crystal, space group, functional, V/N [Å3/atom], measured
tin lead aluminum oxide SnPbAl₄O₈, Pm, r2SCAN meta-GGA, 14.2, -
cubic ScB₁₂, -, PET-MAD-S 1.6 (machine-learned potential), 7.8, volume 7.80 Å³/atom (diffraction)
indium aluminum oxide InAlO₃, P6₃/mmc, MACE-MPA-0+D3(BJ) (machine-learned potential), 11.0, -
tin molybdenum tungsten oxide Sn₂MoWO₁₀, Pm, GGA-PBEsol, 16.1, -
Rh2O3(II)-type In₂O₃, -, r2SCAN+D3(BJ)-ATM, 12.3, In2O3 (R-3c): volume 12.61 Å³/atom (diffraction)
ScPO4, I-4, GGA-PBE, 22.2, ScPO4 (I41/amd): volume 10.43 Å³/atom (diffraction)
barium strontium molybdenum oxide BaSrMoO₄, I4mm, MACE-MPA-0 (machine-learned potential), 15.7, -
TiSiN₂S, Cm, GGA-PBE, 14.7, -
Mg₂Cd₂Zn₂SO₅, Cm, GGA-PBE, 15.1, -
CuAl2-type Ta2Ni, I4/mcm, DFT-LDA, 14.9, volume 15.55 Å³/atom (diffraction)
periclase (MgO), -, r2SCAN meta-GGA, 9.2, "volume 9.35 Å³/atom (300 K, diffraction)"
indium selenide InSe, R3m, PBE+D3(BJ), 29.0, -
thallium indium bismuth fluoride TlInBi₂F₈, Cm, GGA-PBE, 22.4, -
Ti₃VC₂N₂, C2/m, MACE-MPA-0 (machine-learned potential), 9.6, -
Rb2FCl, Pma2, PET-MAD-S 1.6 (machine-learned potential), 31.4, -
vanadium cobalt tin silicide V₂Co₂SnSi, P4̄m2, PW91, 14.8, -